Simulation summary

Formula & Space group & System & expt. & Functional & Remark & Result \\
\hline
nickelous oxide (NiO) & P4$_2$/mmc, no. 131 & ε = +2% along [100], all other strain components zero & unstrained NiO (R-3m): highest zone-centre phonon = 398.6 cm⁻¹ (295 K, infrared reflectivity) & r2SCAN & without LO-TO splitting & highest-frequency Γ mode without LO–TO splitting 693 1/cm \\
In$_3$P$_2$As & Cc, no. 9 & [001] axis strained uniaxially by +0.5% & - & PBE0@PBE & - & calculated band gap E$_g$ 1.57 eV \\
MnBa$_2$Ge$_2$O$_7$ & P$\bar{4}$2$_1$m, no. 113 & - & - & r2SCAN & - & total magnetic moment per atom 0.00 μB per atom \\
Al$_2$Mo$_3$Ti$_3$C$_4$ & P3m1, no. 156 & - & - & PBEsol & - & DOS within ~0.4 eV of E$_F$ 0.493 states/eV per atom \\
CuCs$_3$O & P6$_3$/mmc, no. 194 & ε = +1% along [1$\bar{1}$00], all other strain components zero & - & HSE06 & - & calculated band gap E$_g$ 2.43 eV \\
GaInSb$_2$ & P3m1, no. 156 & biaxial ε$_∥$ = +2%, (0001) plane & - & CHGNet 0.3.0 (machine-learned potential) & - & E(ε) − E(0) 2.632 meV/atom; average in-plane stress (σ$_{xx}$ + σ$_{yy}$)/2 (tensile > 0) 0.622 GPa \\
Ga$_2$CaLi & F$\bar{4}$3m, no. 216 & in the unit cell of LiCaPb$_2$ & - & PBEsol & - & DOS within ~0.2 eV of E$_F$ 0.678 states/eV per atom; ⟨v$_F$⟩ 5.668 10⁵ m/s \\
Al$_2$PtRh & P4/mmm, no. 123 & - & - & PW91 & - & atomic volume 14.2 Å³/atom \\
GaSc3N4 & Pmm2 & at 8 GPa & - & PBE & - & distance from Sc to its farthest first-shell neighbor 2.227 Å; relative change in volume ΔV/V$_0$ -4.471 % \\
ZnPb$_3$Se$_4$ & R$\bar{3}$m, no. 166 & - & - & SCAN & - & calculated smallest valence-to-conduction band gap at the same k-point 0.521 eV \\
GeSb$_2$Se$_2$Te$_2$ & I$\bar{4}$m2, no. 119 & at a pressure of 1 GPa & - & r2SCAN & - & length of lattice vector a 5.896 Å; c-axis lattice parameter 11.24 Å; crystallographic density D$_x$ 6.196 g cm⁻³; average distance from each atom to its closest neighbor 2.862 Å; shortest center-to-vertex distance in the Se coordination polyhedron 2.776 Å; distance from Se to its farthest first-shell neighbor 2.948 Å \\
WTeSe & - & two-dimensional (2D) nanosheet & - & PBEsol & - & E$_{vac}$ − E$_{VBM}$ 4.86 eV \\